monoclinic CaHf3Zr2N6 [#12] / r2SCAN meta-GGA / Ca 3d PDOS at E_F (states/eV/Ca atom): 0.086 / Hf 5d PDOS at E_F (states/eV/Hf atom): 0.21 / Zr 4d PDOS at E_F (states/eV/Zr atom): 0.54 / N 2p PDOS at E_F (states/eV/N atom): 0.065
orthorhombic Pt2AlO6 [#58] / r2SCAN meta-GGA (remark: metallic, and in good metals electrons carry most of the heat) / ratio of bulk modulus to shear modulus: 2.01 / speed of sound (longitudinal): 5.83 km/s / transverse acoustic velocity: 3.19 km/s / mean sound velocity v_m: 3.56 km/s / θ_D: 485 K / minimum lattice thermal conductivity: 1.4 W/m-K
orthorhombic Zr2CuP [#38] / r2SCAN meta-GGA / elastic stiffness C44: 92.0 GPa / elastic stiffness C55: 97.8 GPa / elastic stiffness C66: 133 GPa
tetragonal Ni4CuZn5 [#123] / r2SCAN meta-GGA / λ at the reflectance dip: 420 nm / reflectivity at the dip wavelength: 35 %
monoclinic CaZrSiO5 [#15] / r2SCAN meta-GGA / hull distance: 21 meV/atom / atomization energy per atom: 6.76 eV atom⁻¹ / volumetric mass density: 3.88 g cm⁻³
monoclinic Cu2Nb8O21 [#12] / r2SCAN meta-GGA / mean Bader atomic volume of copper: 11.5 Å^3 / mean Bader atomic volume of niobium: 8.9 Å^3 / mean Bader atomic volume of oxygen: 11.8 Å^3
tetragonal Sc5Ru4Pd [#123] / r2SCAN meta-GGA / optical absorption per unit volume of a small spherical particle in water between 400 and 700 nm: 16 μm²/μm³ / optical absorption per unit volume of a small spherical particle in water between 700 and 1350 nm: 8.3 μm²/μm³
monoclinic V2Mo2Al [#12] / r2SCAN meta-GGA / formation energy: -0.15 eV atom⁻¹
hexagonal LaCuGe [#194] / r2SCAN meta-GGA (remark: metallic, and in good metals electrons carry most of the heat) / ratio of bulk modulus to shear modulus: 1.71 / speed of sound (longitudinal): 4.63 km/s / transverse acoustic velocity: 2.65 km/s / mean sound velocity v_m: 2.95 km/s / θ_D: 313 K / minimum lattice thermal conductivity: 0.70 W/m-K; vs lab value: LaCuGe (alloy, P6/mmm): Debye temperature = 231 K (calorimetric, heat capacity below 10 K)
orthorhombic Ba3Ag9Al2 [#71] / r2SCAN meta-GGA / formation energy: -0.17 eV atom⁻¹
V3NiAu [I4mm] / r2SCAN meta-GGA / largest magnetic moment from the spin density integrated over an atomic sphere: 1.21 μ_B
monoclinic Ca2MgPt2Ge3 [#8] / r2SCAN meta-GGA / reflectance (λ = 450 nm): 48 % / reflectance (λ = 550 nm): 48 % / reflectance (λ = 633 nm): 49 % / reflectance (λ = 650 nm): 50 %
orthorhombic Pd2IrS2 [#72] / r2SCAN meta-GGA / interband contribution to ε_2 at 0.5 eV: 23 / interband contribution to ε_2 at 0.75 eV: 22 / interband contribution to ε_2 at 1 eV: 26 / interband contribution to ε_2 at 1.25 eV: 27 / interband contribution to ε_2 at 1.5 eV: 22 / interband contribution to ε_2 at 2 eV: 19
orthorhombic Fe2Cr3O12 [#60] / r2SCAN+U / formation energy: -1.63 eV atom⁻¹
orthorhombic RbGe2Cl5 [#63] / r2SCAN+rVV10 shifted to the HSE06 gap / direct optical absorption onset E_onset at 1 μm⁻¹: 2.88 eV / calculated energy difference ΔE (absorption onset minus band gap): 0.03 eV / direct optical absorption onset E_onset at 10 μm⁻¹: 2.93 eV / direct absorption coefficient at 589 nm: 0.00 per μm / theoretical maximum power conversion efficiency of a 0.5 μm thick solar cell from direct absorption: 6.0 %
trigonal Zn2Al [#164] / r2SCAN meta-GGA / real dielectric function ε_1(633 nm): -33 / imaginary relative permittivity (2nk) at 633 nm: 23